DFT results

With r²SCAN-L, we obtain for Na₂PdBr₆ (R-3) an average electron effective mass of 1.69 m_e.

With DD-RSH-CAM+SOC, we obtain for C₄Te₆ (P2₁/c) an optical absorption threshold at 10 per micron of 1.370 eV, a reflectance R at λ = 589 nm of 39.88 %, an optical constant n at 589 nm of 3.577, a k (589 nm) of 1.688, an optical constant n at 193 nm of 1.907 and a k (193 nm) of 1.696.

Calculations on Ba4Ta2O9 (P63/m) (+1.2% uniaxial strain along [1-100]) with r²SCAN yield a length of lattice vector a of 6.145 Å, a unit-cell parameter c of 16.45 Å, a volumetric mass density of 6.567 g/cc, a mean nearest-neighbour distance of 2.152 Å, a shortest center-to-vertex distance in the Ta coordination polyhedron of 1.892 Å and a distance from Ta to its farthest first-shell neighbor of 1.895 Å. As measured, unstrained Ba4Ta2O9 (P63/m) has a = 6.189, c = 16.128 Å (diffraction).

Calculations on Cs₂ScAlC₄O₁₂ (P-1) with HSE yield a volume per atom of 14 A^3/atom.

Calculations on TiZrBi (P4/nmm) (lattice fixed to that of ScZrBi) with GGA-PBEsol yield a mean nearest-neighbour distance of 2.971 Å and a ⟨d_NN⟩ (Ti site, 5-fold coordination) of 2.992 Å.

With HSE06+D3(BJ), we obtain for C₇H₁₁NO₅ (P-1) (-2% strain applied along the [010] axis) a computed electronic band gap of 3.9 eV.

With GGA-PBEsol, we obtain for CrSn₂ (P6₂22) a DOS within ~0.2 eV of E_F of 0.745 states/eV per atom, a spin polarization P close to the Fermi level of 13.49 % and a maximum local spin moment of 2.494 μB.

With GGA-PBEsol, we obtain for K₂SnAs₂ (Ibam) (remark: doubtful) an orientationally averaged electronic relative permittivity ε_r,∞ of 7.129 and a long-wavelength refractive index n_∞ averaged over polarisation directions of 2.670.